Crystal & Space group & Case & Theory & Result & expt. \\
\hline
tetragonal Mg₄P₂O & I4/mmm, No. 139 & - & r2SCAN shifted to the HSE06 gap & computed onset above band gap 0.91 eV; onset of direct absorption at 10 per μm 3.49 eV; direct absorption at 589 nm 0.00 per μm; efficiency of an ideal solar cell 0.5 μm thick by direct absorption 3.5 % & - \\
BaSr3Sb2O & I4mm & - & r2SCAN+rVV10 & computed band gap 1.1 eV & - \\
monoclinic UPu₅P₆ & C2/m, No. 12 & - & r²SCAN & site moments (U) 2.10 μB & - \\
orthorhombic Y₆Ir₂Sn & Immm, No. 71 & - & r²SCAN & electrons per atom (filled shells, Y 4d) 2.0; band centre from the Fermi level (filled shells, Y 4d) -1.92 eV; electrons per atom (filled shells, Ir 5d) 8.1; band centre from the Fermi level (filled shells, Ir 5d) -2.88 eV; electrons per atom (filled shells, Sn 5s) 1.4; band centre from the Fermi level (filled shells, Sn 5s) -7.73 eV & - \\
tetragonal SrAu₂GaAl & P4/nmm, No. 129 & - & r²SCAN & absorption of a small sphere in water (400 to 700 nm) 24 μm²/μm³; absorption of a small sphere in water (700 to 1350 nm) 3.6 μm²/μm³ & - \\
trigonal BaAg₂F₆ & P3̄1m, No. 162 & - & r²SCAN & magnetic moment 0.2 μB per atom & - \\
orthorhombic Sr₂Ni₃Ge₂ & Pmma, No. 51 & - & r²SCAN & interband ε2 (3 eV) 6.8; interband ε2 (5 eV) 5.3 & - \\
tetragonal CoIr & P4/mmm, No. 123 & 193Ir Mössbauer effect & r²SCAN & isomer shift against Ir metal (Ir) 0.61 mm/s & - \\
tetragonal CaPt₂InSn & P4/nmm, No. 129 & - & r²SCAN & states at Fermi level with spin-orbit coupling 0.51 per eV per atom & - \\
monoclinic Ba₆AsN₂Br₃ & C2/m, No. 12 & - & r2SCAN+rVV10 & mean Bader charge (Ba) 1.34 e; mean Bader charge (As) -1.81 e; mean Bader charge (N) -1.87 e; mean Bader charge (Br) -0.83 e & - \\
monoclinic V₆Ru₅Rh & C2/m, No. 12 & - & r²SCAN & states at the Fermi level 0.55 per eV per atom & - \\
monoclinic Dy₄Si₃S₁₂ & P2₁/c, No. 14 & - & r²SCAN & volume 23 Å³ per atom & volume = 22.53 Å³/atom (293 K, diffraction) \\
triclinic Sb₂S₃ & P1̄, No. 2 & - & r2SCAN+rVV10 & shear modulus 7.8 GPa; Young's modulus 19.9 GPa; Poisson ratio 0.28; density 4.03 g/cm³; hydrostatic bulk modulus 14.5 GPa; universal anisotropy index 2.0 & Sb2S3 (Pnma): bulk modulus = 27.2 GPa (300 K, synchrotron powder XRD); Sb2S3 (orthorhombic, Pnma): density = 4.61 g/cm³ (single crystal, 293 K) \\
Cs4IrO4 & C2/m & - & r²SCAN & energy above hull 0.0 meV/atom; cohesive energy 3.70 eV/atom; density 5.85 g/cm³; formation energy with spin-orbit coupling -1.346 eV/atom & - \\
orthorhombic TaO₂Cl & Cmcm, No. 63 & - & r2SCAN+rVV10 & shear modulus 43.1 GPa; Young's modulus 107 GPa; Poisson ratio 0.24; density 6.54 g/cm³; hydrostatic bulk modulus 35.4 GPa; universal anisotropy index 9.2 & - \\
orthorhombic Y₃Ir₂Zn₉ & Immm, No. 71 & - & r²SCAN & shear modulus 40.5 GPa; Young's modulus 107 GPa; Poisson ratio 0.32; density 8.55 g/cm³; hydrostatic bulk modulus 100 GPa; universal anisotropy index 0.97 & - \\